Calculated properties

V3IrN (Pm-3m), on the lattice of Fe3IrN by DFT-r2SCAN → DOS near E_F (about ±0.2 eV) 0.708 states/eV per atom
Mn5Zn (Cmmm) by DFT (LDA) → DOS near E_F (about ±0.2 eV) 1.031 states/eV per atom, near-E_F spin polarization 46.06 %, max. atomic spin moment m_s 2.348 μB
Pt2Ga (P63/mmc), on the lattice of Pt2Al by DFT-PBEsol → DOS near E_F (about ±0.2 eV) 0.329 states/eV per atom
Ta₇ZrC₄ (Pm) by DFT-HSE06 → DOS near E_F (about ±0.4 eV) 0.289 states/eV per atom
V₂SrBa₂O₈ (R3̄m) by GW (G0W0@r2SCAN) → calculated min. direct gap 6.498 eV
Nb₆Ta (I4/mmm) by DFT-PBEsol → volume per atom 17.5 Å³/atom
ZnMnF6 (P312) by MACE-MPA-0 (machine-learned potential) → bulk modulus 61 GPa
Co₂Ir₃ (Cmmm) by DFT-r2SCAN → magnetic moment 0.92 μ_B/atom
InLi₆Ba₂ (P3̄m1), uniaxially strained by +1.5% along [0001] by r2SCAN+D3(BJ)-ATM (remark: doubtful: the k-mesh, or the interpolation on it, may be too coarse) → DOS near E_F (about ±0.2 eV) 0.520 states/eV per atom
Ru₂BaGe₂ (Fddd), at 1.5 GPa by DFT-r2SCAN → cell length a 6.413 Å, b lattice parameter 10.54 Å, c lattice constant 12.61 Å, density 7.556 g/cc, nearest-neighbor distance averaged over all atoms 2.594 Å, shortest Ba–X distance (X in the first shell) 3.405 Å
MgLi₂F₄ (Cmmm) by DFT-PBEsol → formation energy per atom -3.15 eV atom⁻¹
ZnPd₂FeSc₄ (R3̄m) by DFT-PBEsol → lowest Γ-point phonon frequency excluding acoustic modes (imaginary reported as negative) 87.08 cm^-1
Mn₂TiS₆ (P3̄m1) by DFT-HSE06 → magnetic moment 0.67 μ_B/atom
Fe₂CrCSn (P4/mmm) by DFT-PBEsol → bulk modulus 196 GPa
Mo2Se (P-3m1), on the lattice of Bi2Se by DFT-r2SCAN → DOS near E_F (about ±0.2 eV) 1.166 states/eV per atom
MnPtNiIn (F-43m), at 4 GPa by DFT (LDA) → DOS near E_F (about ±0.2 eV) 0.601 states/eV per atom, Fermi velocity averaged over the Fermi surface 5.136 10⁵ m/s, near-E_F spin polarization -27.94 %, max. atomic spin moment m_s 3.427 μB
RhGe (F-43m) by r2SCAN+rVV10 → calculated bandgap 0.00 eV; vs experiment: RhGe (P213): band gap 0 eV (a metal, no gap)
K2TaBr6 (Fm-3m), -0.75% biaxial strain in the (001) plane by PET-MAD-S 1.6 (machine-learned potential) → volume per atom 31.5 Å³/atom
TiS₃ (titanium trisulfide) (Cmcm) by GFN1-xTB (tight binding) (remark: doubtful: it relaxed to a cell whose proportions differ from the given one's by over 8%) → calculated min. direct gap 0.661 eV; vs experiment: TiS3 (P21/m): optical gap 1.07 eV (at an unstated temperature, from the photocurrent's spectrum, on interconnected ribbons)
Cd2SeO (P-4m2) by MACE-MPA-0 (machine-learned potential) → volume per atom 22.2 Å³/atom
Al₂Cu₂IrRu (Fmm2) by DFT-r2SCAN → DOS near E_F (about ±0.2 eV) 0.464 states/eV per atom
InGaZnO₄ (IGZO) (R3m) by vdW-DF3-opt2 → electron effective mass m* 0.19 mₑ; vs experiment: InGaZnO4 (amorphous): electron mass 0.34 m_e
ZrAl₄GeS₁₀ (Amm2), (100)-plane biaxial strain: -0.5% by TASK (remark: doubtful) → electron effective mass m* 1.25 mₑ
CoSi (cobalt monosilicide) (C2/m) by DFT-r2SCAN → density 6.265 g/cc, nearest-neighbor distance averaged over all atoms 2.305 Å, cell length a 10.90 Å, b lattice parameter 3.628 Å, c lattice constant 4.763 Å, cell angle beta (conventional cell) 101.6 °; vs experiment: CoSi (FeSi type, P213): density 6.571 g/cm³ (X-ray)
WPd4 (I4/m) by EAM (force field) (remark: without LO-TO splitting) → highest Γ-point phonon frequency 178 cm^-1
W₄ZrSe₁₀ (P3̄m1) by DFT-r2SCAN (remark: doubtful: it includes the strain energy of another functional's geometry) → formation energy per atom -0.51 eV atom⁻¹
ordered Cd₀.₅Zn₀.₅S₀.₅Se₀.₅ (R3m) by DFT-PBEsol → volume per atom 23.6 Å³/atom
PdNiY₂As₂ (Pmc2₁) by DFT-r2SCAN → volume per atom 19.1 Å³/atom
C₄H₁₀Cl₂N₁₀Zn (C2/c), at 8 GPa by r2SCAN+rVV10 → longest Zn–X distance (X = first-shell neighbor) 1.957 Å, relative change in volume ΔV/V_0 -19.95 %
Hg₂Cu₉Ge (P4/mmm) by DFT-HSE06 → formation energy per atom 0.03 eV atom⁻¹
ZrNb2WC4 (R3m) by PET-OMAD-S (machine-learned potential) → bulk modulus 277 GPa
ordered Ge₀.₁₂₅Si₀.₈₇₅ (Cm) by GW (G0W0@PBEsol) → calculated min. direct gap 1.317 eV